Calculated properties

According to PBEsol, wurtzite InSb (space group P63mc) (-4.5% biaxial strain in the (0001) plane, other dimensions held) (remark: without LO-TO splitting) has a highest zone-center phonon of 196 cm-1. Experiment gives unstrained InSb (zinc blende, F-43m) a highest zone-centre phonon of 180 cm⁻¹ (Raman spectroscopy).

According to PBEsol, Ti2MoSb (space group P4/mmm) has an elastic Debye temperature of 384.8 K.

At the r2SCAN level, RbNaCdTe2 (space group I-4m2, no. 119) shows a hole mass (harmonic mean over directions) of 0.491 m_e.

At the OFR2 level, LaAu2ZnAl2 (space group P-3m1) shows a volume of 19.7 Å³/atom.

At the GW (G0W0@HSE06) level, Mg6GeO8 (space group Fm-3m, no. 225) (at p = 12 GPa) shows a calculated smallest direct gap of 8.108 eV.

At the PBEsol level, GaAl4N2As3 (space group R3m, no. 160) ((0001)-plane biaxial strain: +0.75%) (remark: without LO-TO splitting) shows a highest zone-center phonon of 685 cm-1.

At the HSE06 level, SnHg4Se5 (space group I-4) shows a calculated smallest direct gap of 1.373 eV.

At the LDA level, Mg2AlGeP (space group P21/m, no. 11) (remark: doubtful: it includes the strain energy of another functional's geometry) shows a formation energy of -0.32 eV/atom.

According to PET-OMAD-S (machine-learned potential), monoclinic hafnium oxide has a mean lattice thermal conductivity at 300 K of 11.43 W/(m K) and a mean lattice thermal conductivity at 300 K with a single isotope of each element of 11.47 W/(m K). In the lab, it shows a thermal conductivity of 1.14 W/(m K) (monoclinic).

According to LDA (VWN), BaOsAsO6 (space group P312) (remark: not the ground state) has a density of states within about 0.2 eV of the Fermi level of 0.655 states/eV per atom, a spin polarisation near the Fermi level of 46.96 % and a largest spin moment on one atom of 0.872 μB.

According to r2SCAN, 8H-zinc sulfide has a lattice constant a of 3.810 Å, a lattice constant c of 24.91 Å, a density of 4.134 g/cm³, a mean distance to the nearest neighbour of 2.333 Å, a shortest distance from Zn to its first shell of neighbours of 2.333 Å and a longest distance from Zn to its first shell of neighbours of 2.338 Å. Experiment gives it a = 3.82, c = 24.96 Å (8H). Experiment gives ZnS (phase not stated) a density of 4.04 g/cm³.

According to PBEsol, Rh2ZnIn (space group P4/mmm, no. 123) (under biaxial strain of +2% in the (110) plane, other dimensions fixed) has a lowest optical phonon at the zone centre (negative if imaginary) of 114.3 cm⁻¹.